Simulation summary

BiTaO4 (space group P-1), Ru substituting for Ta (site 1 of 2), 1 in 4 by DFT-r2SCAN (remark: doubtful: differences from other cells or methods may come from unequal k-meshes, smearings or other settings) -> largest spin moment on one atom 1.626 μB
CsNa2F3 (space group Immm), substitutional S impurity at the F site (6-fold site), on 1 of 15 sublattice sites by DFT-r2SCAN (remark: doubtful: it relaxed to a cell whose proportions differ from the given one's by over 8%) -> substitution energy 5.37 eV
ordered Ir3In0.5Al0.5 (space group P4/mmm), substitutional Au impurity at the Ir site (next to 4 In and 8 Ir), on 1 of 24 sublattice sites by DFT (LDA) -> density of states within about 0.4 eV of the Fermi level 0.978 states/eV per atom
MnGaSn, (001)-cut slab, ~12 Å thick by DFT-PBEsol -> net moment 0.76 μB per atom
CoTcCl6 (space group P-31m) by r²SCAN+rVV10 -> calculated widest gap near the Fermi level 1.132 eV
K2PtCl6-type K2TiCl6 (111) surface, film thickness 11.2 Å by HISS -> calculated band gap 4.23 eV
Na4RuH6 (space group R-3c), substitutional Re impurity at the Ru site, on 1 of 4 sublattice sites by DFT-r2SCAN -> lattice constant a 9.074 Å, lattice constant c 11.34 Å, mean distance from the doped site to its 6 nearest neighbours 1.796 Å, change in volume per atom 1.362 %
Ba2TaNbO6 (space group Fm-3m) by SevenNet-l3i5 (machine-learned potential) -> volume 14.3 Å³ per atom
CaMgLa4S6 (space group P2/m) by DFT-r2SCAN -> volume 23.9 Å³ per atom
TiNbMo (space group P3m1) by DFT-r2SCAN -> lattice constant a 4.494 Å, lattice constant c 2.861 Å
NbRhCoGa (space group I-4m2) by N12 -> density of states within about 0.4 eV of the Fermi level 0.631 states/eV per atom
Ba2ZnO3 (space group C2/c), substitutional Y impurity at the Ba site (site 1 of 2), on 1 of 8 sublattice sites by r²SCAN+D3(BJ) (remark: doubtful: it includes the strain energy of another functional's geometry) -> substitution energy 0.37 eV
RbMg4Sb3 (space group R-3m), neutral Mg vacancy (4-fold site), 32-atom simulation cell by DFT-HSE06 -> calculated widest gap near the Fermi level 1.156 eV, calculated gap between filled and empty levels 0.000 eV
Ta8Ag (space group I4/mmm), (110) surface, 13.6 Å film by DFT-HSE06 -> work function 4.86 eV
K2Li2SnTe4 (space group Fmm2), (110) surface, 4.3 Å film by DFT-PBEsol -> ionization potential 5.24 eV
CsO3Cl (space group R3m) by DFT-r2SCAN -> volume 19.4 Å³ per atom [experimental value: volume 19.67 Å³/atom (298 K, diffraction)]